According to SG4, rhombohedral AuK3S2 (R32, rhombohedral) has a volume of 39.5 A^3/atom.
At the r2SCAN+rVV10 level, Pb3O4 (Pbam) (+1% uniaxial strain along [100]) shows a volume of 16.6 A^3/atom. Experiment gives unstrained Pb3O4 (P42/mbc) a volume of 18.20 Å³/atom (293 K, diffraction).
At the rVV10 level, C5H8NO3PSe (P21/c) shows a volume of 10.6 A^3/atom.
According to rVV10, monoclinic F2GeH2 (C2/m, monoclinic) has a volume of 13.7 A^3/atom.